Calculated properties

Formula, Space group, Case, Method, Remark, Result, lab value
HgZn3S4, P-4m2, +1.2% biaxial strain in the (001) plane, CHGNet 0.3.0 (machine-learned potential), -, cell volume per atom 22.0 A^3/atom, -
tetragonal BaCaSn2O6, #123, -, r2SCAN, -, ΔH_f -2.40 eV/atom, -
monoclinic MnFe3, #12, [001] axis strained uniaxially by +3%, PBE, -, maximum first-shell Fe–neighbour separation r_max 2.561 Å; ⟨ε_⊥⟩ -0.385 %, -
orthorhombic GdPtAl, #62, -, PBE+U, -, ΔH_f -1.09 eV/atom, -
cubic FeCu2, #225, -, r2SCAN, -, ΔH_f 0.66 eV/atom, -
CuAu-ordered In0.5Ga0.5Sb, -, -, LDA (VWN), doubtful: it includes the strain energy of another functional's geometry, ΔE relative to P3m1 -6.81 meV per atom, -
MoS2, -, "2D sheet, uniaxially strained in-plane by -1.6%, normal to a shortest lattice vector", PBEsol, -, calculated minimum direct energy gap 1.895 eV, -
cristobalite-type BPO4, -, -, BLYP, -, bulk modulus B 59 GPa, "bulk modulus 56 GPa (powder, high-pressure X-ray diffraction)"